[evGW0@r2SCAN] KN3 (R-3m): computed direct gap E_g,dir = 7.753 eV
[optB88-vdW] orthorhombic cadmium(II) telluride (Pnma): computed band-gap energy = 0.93 eV; vs measured: CdTe (F-43m): band gap = 1.44 eV
[DFT (PBEsol)] monoclinic ordered In₀.₂Ga₀.₂Al₀.₆Sb (Cm), (001) plane strained biaxially by -0.8%: average electron effective mass = 0.05 mₑ
[r2SCAN meta-GGA] anatase TiO2 (I41/amd), -2% biaxial strain in the (001) plane: energy relative to the unstrained structure = 9.005 meV per atom, mean in-plane normal stress in the tension-positive convention = -6.077 GPa